1. LiC (space group Immm): PBEsol+D3(BJ) mean atomic volume 10.9 A^3/atom [experiment: volume 11.99 Å³/atom (diffraction)]
2. Sn3Ge2 (space group R-3m): rVV10 mean atomic volume 25.9 A^3/atom
3. AlB2N3 (space group Fmm2), at 3 GPa: rVV10 mean atomic volume 9.8 A^3/atom
4. CuAg2Co (space group P-6m2, hexagonal), biaxially strained by -0.5% in the (0001) plane: EAM (force field) mean atomic volume 14.5 A^3/atom
5. AlScAs2 (space group P3m1, trigonal), at 4 gigapascals: AM05 mean atomic volume 24.1 A^3/atom
6. ordered Ge0.75Si0.25 (space group R3m, rhombohedral): LDA mean atomic volume 21.8 A^3/atom
7. cubic GaN, [111] axis strained uniaxially by +1.5%: LDA mean atomic volume 11.6 A^3/atom [experiment: unstrained GaN (P63mc): volume 11.52 Å³/atom (diffraction)]
8. ordered Mg0.25Cd0.75O (space group P3m1, trigonal): PET-OMAD-S (machine-learned potential) mean atomic volume 15.1 A^3/atom
9. NbTaAg2O6 (space group R3, rhombohedral), biaxially strained by +1.5% in the (0001) plane: MACE-MPA-0 (machine-learned potential) mean atomic volume 12.9 A^3/atom
10. InMg (space group P4/mmm, tetragonal), biaxially strained by -1% in the (110) plane: revTPSS mean atomic volume 22.1 A^3/atom [experiment: unstrained InMg (P4/mmm): volume 23.03 Å³/atom (diffraction)]
11. ordered Zr0.5Ti0.5O2 (space group I-4m2, tetragonal): PBEsol+U mean atomic volume 13.0 A^3/atom
12. AlInAsSb (space group R3m, rhombohedral): SevenNet-l3i5 (machine-learned potential) mean atomic volume 29.6 A^3/atom
13. Cd3Zn5S5Se3 (space group Cm), +1.6% uniaxial strain along [010]: SevenNet-0 (machine-learned potential) mean atomic volume 23.7 A^3/atom
14. ferroelectric orthorhombic ZrO2, [001] axis strained uniaxially by +1.6%: rigid-ion Morse (force field) mean atomic volume 11.5 A^3/atom [experiment: unstrained ZrO2 (Pca21): volume 11.28 Å³/atom (diffraction)]
15. IrFeCeP2 (space group I-4m2, tetragonal): PET-OMat-S (machine-learned potential) mean atomic volume 15.5 A^3/atom
16. ScFeGe (space group P-62m), -0.5% biaxial strain in the (10-10) plane: PET-OMat-S (machine-learned potential) mean atomic volume 15.9 A^3/atom